ordered Zr₀.₇₅Hf₀.₂₅O₂ (P4/mmm, No. 123) / r2SCAN / crystal density: 7.342 g/cm3 / nearest-neighbor distance averaged over all atoms: 2.199 Å / lattice constant a: 3.593 Å / cell length c: 10.16 Å / ⟨dNN⟩ (Hf site, 8-fold coordination): 2.194 Å
cubic K2ReBr6 (Fm-3m), +1% biaxial strain in the (111) plane / PBE (remark: not the ground state; doubtful) / theoretical energy band gap: 1.06 eV
hcp Ir (P6₃/mmc, No. 194), ε_biax = -1% in the (0001) plane / LAK / volume: 14.5 Å3/atom [measured: unstrained Ir (Fm-3m): volume = 14.15 Å³/atom (diffraction)]
ordered Mg₀.₃₇₅Cd₀.₆₂₅Te (Pm, No. 6) / PET-MAD-S 1.6+D3(BJ) (machine-learned potential) / volume: 33.9 Å3/atom
PbCdPCl (P3m1, No. 156) / rev-vdW-DF2 / near-Fermi-level density of states (DOS, window half-width ≈ 0.2 eV): 0.256 states/eV per atom
Fe2Co3Ni3 (R-3m) / PET-OMat-S (machine-learned potential) / lowest ω_opt(Γ) (< 0 if imaginary): 97.38 1/cm
ThHg2 (P63/mmc), -3.6% biaxial strain in the (10-10) plane / optB88-vdW / theoretical energy band gap: 0.00 eV
GaAs, under uniaxial strain of -3% in the [001] direction / Tersoff (force field) / lowest ω_opt(Γ) (< 0 if imaginary): 347.9 1/cm
Pt₂LaGeSi (Pmm2, No. 25), +4.5% biaxial strain in (100), no Poisson relaxation / PBEsol / near-Fermi-level density of states (DOS, window half-width ≈ 0.2 eV): 0.566 states/eV per atom / strain energy per atom: 69.06 meV atom⁻¹ / average of the two in-plane principal stresses (tension taken as positive): 11.89 GPa
Si3C2Ge (P3m1) / PBEsol / volume: 13.0 Å3/atom
Si₂CGe (P3m1, No. 156), under uniaxial strain of -3.6% in the [0001] direction / PET-OMat-S (machine-learned potential) / volume: 15.2 Å3/atom
ordered Nb₀.₅Ta₀.₅Si (Pmm2, No. 25) / PBEsol / formation energy from the elements: -0.39 eV atom⁻¹